DFT results

DFT-HSE06 run on Sr2SnO4 (space group Cmce, No. 64), -2% (100) biaxial strain finished: calculated band gap E_g = 4.89 eV; vs observed: unstrained Sr2SnO4 (Cmce): optical gap 4.6 eV (roughly, at an unstated temperature, by optical absorption)
evGW0@r2SCAN run on ordered Mg0.5Zn0.5O (space group R3m, No. 160), +2.4% (10-10) biaxial strain finished: calculated band gap E_g = 3.83 eV; vs observed: Mg0.5Zn0.5O (alloy, P63mc): band gap 4.5 eV (film)
DFT-HSE06 run on PbPtS3Se (space group C2/m), on the lattice of SnPtS3Se finished: calculated band gap E_g = 0.61 eV
HSE06+D3 run on orthorhombic Sb2Se3 finished: calculated band gap E_g = 1.42 eV; vs observed: band gap 1.2 eV (orthorhombic)
rev-vdW-DF2 run on HfAgSi (space group P-6m2) finished: calculated band gap E_g = 0.00 eV
DD-r2SCANH run on Cd2SiO4 (space group I-42m, No. 121) finished: calculated band gap E_g = 5.05 eV
LDA (VWN) run on Cu3BiS4 (space group P-43m, No. 215) finished: calculated band gap E_g = 0.00 eV
DFT-HSE06 run on Ba3Sr4O7 (space group Immm, No. 71), ε = -3.6% along [001], all other strain components zero finished: calculated band gap E_g = 3.77 eV